DFT results

[GGA-PBEsol] Zn5STe4 in Imm2, (100) surface, 4.2 Å film: surface energy = 0.28 J/m²
[HSE] monoclinic Ag1 Pd3 Zn1 in C2/m, Au_Ag, 1 out of 6 (remark: doubtful: the cells may differ in a second way, such as a distortion that only some of them made, so their differences needn't come from the stated change): density of states within about 0.4 eV of the Fermi level = 0.232 states/eV per atom
[r²SCAN] rhombohedral ordered CoGe0.5Si0.5 in R3, neutral V_Ge (site 2 of 2), supercell of 32 atoms (remark: doubtful: the moment doesn't fit the electron count, so bands are partly filled on this k-mesh): net spin moment of the cell = 5.875 μB, largest spin moment on one atom = 0.752 μB
[rVV10] skippenite (Bi2Se2Te) in R-3m, Er substituting for Bi, 1 in 14: lattice constant a = 4.319 Å, lattice constant c = 29.70 Å, mean distance from the doped site to its 6 nearest neighbours = 3.025 Å, change in volume per atom = -0.301 %
[WC] hexagonal As1 C2 Hf4 Sb1 in P-6m2, Ti_Hf (site 1 of 2), 1 out of 16: density of states within about 0.4 eV of the Fermi level = 0.432 states/eV per atom
[r²SCAN] cubic Cr1 Mn1 Nb2 (110) in Fm-3m, d_slab = 6.5 Å: mean distance to the nearest neighbour = 2.629 Å, distance between the film's outermost nuclei = 4.635 Å, shortest distance between two atoms = 2.603 Å
[r2SCAN+D4+SOC] monoclinic Mg1 Te3 Zn2 in P2_1, Au_Zn (site 1 of 2), 1 out of 8 (remark: doubtful: it includes the strain energy of another functional's geometry): substitution energy = 1.69 eV
[r2SCAN+D3(BJ)] tetragonal O4 Pt1 Ru1 in I4_1md, neutral V_Ru, supercell of 24 atoms: density of states within about 0.4 eV of the Fermi level = 0.474 states/eV per atom
[HSE] monoclinic ordered Sn0.5Si0.1Ge0.4 in Cm: theoretical band gap = 0.00 eV
[HISS] LaLuSc2O6 in Imm2: theoretical widest gap near the Fermi level = 6.381 eV, theoretical gap between filled and empty levels = 6.381 eV
[HSE] Cs2PdI2Cl4 in I4/mmm, (100) surface, 12.1 Å film: ionization energy = 7.12 eV
[optB88-vdW] tetragonal Ag1 Au1 Ca6 (100) in I4/mmm, d_slab = 7.8 Å (remark: doubtful: it includes the strain energy of another functional's geometry): surface energy = 0.61 J/m²
[r²SCAN] tetragonal Rh3 Sn1 (100) in I4/mmm, d_slab = 4.0 Å: surface energy = 1.89 J/m²
[PET-OMat-S (machine-learned potential)] BaAuZn2Ge in I4mm, neutral Ba vacancy, 25-atom cell, from the pure elements: formation energy = 2.79 eV
[r²SCAN] rhombohedral Ni2 Pd1 Pt1 (11-20) in R-3m, d_slab = 5.3 Å: density of states within about 0.2 eV of the Fermi level = 0.638 states/eV per atom, spin polarisation near the Fermi level = -53.08 %, largest spin moment on one atom = 1.179 μB
[GGA-PBEsol] orthorhombic H2 O2 Sr1 in Pnma, K_Sr, 1 out of 8: substitution energy = 5.09 eV
[r²SCAN] orthorhombic P1 Sb1 Sn1 Zn1 in I2_12_12_1: lattice constant a = 5.955 Å, lattice constant b = 5.993 Å, lattice constant c = 12.03 Å
[MS-B86bl] Ta2WTiC4, (100) film, about 9 Å thick: work function = 3.47 eV
[r²SCAN] tetragonal Mg2 Sr3 in P4/mbm: density of states within about 0.4 eV of the Fermi level = 0.963 states/eV per atom
[r2SCAN+D4] rhombohedral Bi1 Sb1 in R3m (remark: doubtful: it includes the strain energy of another functional's geometry): energy of mixing from Bi and Sb in the R-3m structure = -11.45 meV/atom
[r²SCAN] HfNi4Al3 in R-3m, Ga substituting for Al (8-fold site), 1 in 12: density of states within about 0.4 eV of the Fermi level = 0.510 states/eV per atom
[r2SCAN+SOC] orthorhombic Mg1 Pt2 Sc3 in Pmc2_1, Hf_Sc (site 1 of 3), 1 out of 12: substitution energy = 0.37 eV
[r²SCAN] rhombohedral La2 Rh1 (11-20) in R-3m, d_slab = 10.6 Å: surface energy = 0.91 J/m²
[r²SCAN] In4GaTe5 in Immm, (010) surface, 12.3 Å film (remark: doubtful): density of states within about 0.2 eV of the Fermi level = 0.303 states/eV per atom
[r²SCAN] monoclinic Rh1 V4 (010) in C2/m, d_slab = 8.3 Å: density of states within about 0.2 eV of the Fermi level = 1.115 states/eV per atom
[GGA-PBEsol] hexagonal Mn6 Sn6 Zr1 in P6/mmm: density of states within about 0.4 eV of the Fermi level = 0.560 states/eV per atom, spin polarisation near the Fermi level = 0.36 %, largest spin moment on one atom = 2.297 μB; vs measured: ordered moment = 2.11 μB (powder, for Mn, 2 K, neutron diffraction)
[r²SCAN] tetragonal ordered Mg0.2Cd0.8O (110) in I4/mmm, d_slab = 4.6 Å: electron affinity = 4.17 eV
[MS1] rhombohedral Ge3 Nb1 Ta4 Ti1 in R3: volume = 17.6 Å³ per atom
[r²SCAN] hexagonal Hf1 O6 Zr5 in P-62m: energy of mixing from ZrO and HfO in the P-62m structure = -6.887 meV/atom
[r²SCAN] cubic Au1 Bi1 Ca2 (110) in Fm-3m, d_slab = 10.6 Å: mean distance to the nearest neighbour = 3.137 Å, distance between the film's outermost nuclei = 8.412 Å, shortest distance between two atoms = 3.035 Å
[GGA-PBEsol] Fe3Co2Ni in P3m1 (remark: not the ground state): largest spin moment on one atom = 2.158 μB, transverse speed of sound in a polycrystal = 3.516 km/s, elastic Debye temperature = 531.5 K
[SG4] A15 V3Pd in Pm-3n: density of states within about 0.4 eV of the Fermi level = 1.362 states/eV per atom